crystal	space group	case	theory	remark	result	experiment
trigonal BGeO₅Sc	P3₁	-	r2SCAN meta-GGA	-	total magnetic moment per atom 0.00 μ_B/atom	-
SbB2O2F5	P1	-	r²SCAN+rVV10	-	compression modulus 19 GPa	-
tetragonal NiW₃	P4/mmm	-	r2SCAN meta-GGA	the magnetic order is undecided	max. atomic moment 0.15 μ_B; μ_0M_s 0.00 T; Fermi-level spin polarization magnitude 1 %; E(lowest non-FM order) − E(FM) 1 meV per magnetic atom	-
tetragonal Cu₃Ga₂In₃P₂S₆	I-42m	-	r²SCAN+rVV10	-	modulus of rigidity 33 GPa; Young's modulus E 87 GPa	-
RbTlFeCrVO5(PO4)	C2/m	-	r²SCAN+U	-	spin-spiral energy gain over the lowest collinear state 1.3 meV per magnetic atom; magnitude of the spin-spiral wave vector q 348 ° per nm; real-space periodicity of the spiral magnetic order 10 Å; angle away from parallel or antiparallel alignment for the spiral's nearest rotating spins 80 degrees	-
monoclinic Ca₂O₆RuTc	P2₁/c	-	r2SCAN meta-GGA	not an altermagnet	degree of spin polarisation of a current flowing in the best direction 0.00 %; largest altermagnetic band splitting 0.00 eV; average altermagnetic (AM) splitting of opposite-spin bands 0.000 eV	-
NbMn6AlC2	Fm-3m	-	r2SCAN meta-GGA	-	total magnetic moment per atom 1.48 μ_B/atom	-
tetragonal Fe₄LaSi₂	P4₂/mnm	-	r2SCAN meta-GGA	-	ρ_calc 6.44 g/cm³; ΔE vs. competing phases 132 meV/atom; E_coh 4.82 eV/atom; total DOS at the Fermi energy 0.48 per eV per atom	-
cubic dibismuth triselenide	Fd-3m	-	r²SCAN+D4	-	average volume per atom 38.0 A^3/atom	Bi2Se3 (R-3m): volume 28.38 Å³/atom (diffraction)
C14H6N6Se	P1	-	G₀W₀@r²SCAN	-	calculated direct–fundamental quasiparticle gap difference (G₀W₀, electron–hole interaction neglected) 0.11 eV	-
monoclinic AlO₅RhZr	P2₁/c	-	r2SCAN meta-GGA	-	calculated minimum vertical gap between the valence and conduction bands 1.84 eV	-
trigonal PSr₄Ta	P-3m1	-	r2SCAN meta-GGA	-	max. atomic moment 0.07 μ_B; μ_0M_s 0.01 T; Fermi-level spin polarization magnitude 7 %	-
tetragonal Fe₂MnV₄	P4/mmm	-	r2SCAN meta-GGA	-	ρ_calc 6.84 g/cm³; ΔE vs. competing phases 41 meV/atom; E_coh 4.56 eV/atom; total DOS at the Fermi energy 0.66 per eV per atom	-
orthorhombic FSSm	Cmme	-	r²SCAN+rVV10	-	ρ_calc 4.88 g/cm³	FSSm (tetragonal PbFCl type, P4/nmm): density 6.49 g/cm³ (X-ray density)
monoclinic Ag₂MgO₂	P2₁/c	-	r2SCAN meta-GGA	-	average volume per atom 13.3 A^3/atom	-
rhombohedral Al₃C₃Cr	R3m	-	DFT (PBEsol)	the magnetic order is undecided	max. atomic moment 1.59 μ_B; μ_0M_s 0.00 T; Fermi-level spin polarization magnitude 0.00 %; E(lowest non-FM order) − E(FM) -2 meV per magnetic atom	-
La2Rh3C2	P21/c	-	r2SCAN meta-GGA	-	ΔE_f -0.51 eV/atom	-
orthorhombic InO₅RuSr	Fddd	-	r2SCAN meta-GGA	-	ρ_calc 6.12 g/cm³; ΔE vs. competing phases 44 meV/atom; E_coh 4.98 eV/atom	-
tetragonal CuF₄Sr	I4/mcm	-	r²SCAN+U	-	average volume per atom 14.1 A^3/atom	volume 14.16 Å³/atom (diffraction)
Pd5Si3	Pnma	no spin	r2SCAN meta-GGA	-	ΔE_f -0.55 eV/atom	-
cubic Mn₃NRu	Pm-3m	-	r2SCAN meta-GGA	-	ρ_calc 7.71 g/cm³; ΔE vs. competing phases 52 meV/atom; E_coh 4.46 eV/atom; total DOS at the Fermi energy 0.48 per eV per atom	-
Ag2ZnSiS4	I-42m	-	r²SCAN+rVV10	-	ΔE_f -0.57 eV/atom	-
Mn2FeB2	P4/mbm	-	r2SCAN meta-GGA	-	ρ_calc 6.96 g/cm³; ΔE vs. competing phases 37 meV/atom; E_coh 5.04 eV/atom; total DOS at the Fermi energy 0.52 per eV per atom	-
cubic cadmium monosulfide	F-43m	start: HSE06	GW (G₀W₀@HSE06)	-	calculated E_g 2.62 eV	band gap 2.4 eV (zincblende, 300 K, direct)
FePd2Cu	P4/mmm	-	r2SCAN meta-GGA	-	ρ_calc 10.20 g/cm³; ΔE vs. competing phases 21 meV/atom; E_coh 4.33 eV/atom; total DOS at the Fermi energy 0.46 per eV per atom	-
triclinic CGa₇	P-1	-	r2SCAN meta-GGA	-	average volume per atom 18.2 A^3/atom	-
Ni2P	P-62m	-	r2SCAN meta-GGA	-	weight gain in the first step of sulfur uptake 21.6 %	-
trigonal Ge₂S₅Sb₂(0001)	P-3m1	-	r²SCAN+rVV10	-	surface energy per unit area 0.14 J m⁻²	-
LiRuGe	Cmcm	-	r2SCAN meta-GGA	-	average volume per atom 13.3 A^3/atom	-
tetragonal CuO₂Yb	P4/mmm	-	r2SCAN meta-GGA	-	ρ_calc 9.53 g/cm³; ΔE vs. competing phases 222 meV/atom; E_coh 5.04 eV/atom; total DOS at the Fermi energy 1.30 per eV per atom	-
trigonal OSZn₂	P3	-	r²SCAN+rVV10	-	total magnetic moment per atom 0.00 μ_B/atom	-
Na2HfF6	P-31m	-	r2SCAN meta-GGA	-	ρ_calc 4.56 g/cm³; ΔE vs. competing phases 11 meV/atom; E_coh 5.18 eV/atom	-